When Al2O3 (space group R3m) (+2.4% uniaxial strain along [0001], other dimensions held) is calculated with PET-MAD-S 1.6+D3(BJ) (machine-learned potential) (remark: without LO-TO splitting), the highest phonon wavenumber at q = 0 (without LO–TO splitting) is 877 cm-1. Experiment gives unstrained Al2O3 (corundum, R-3c) a highest zone-centre phonon of 751 cm⁻¹ (ceramic, Raman backscattering).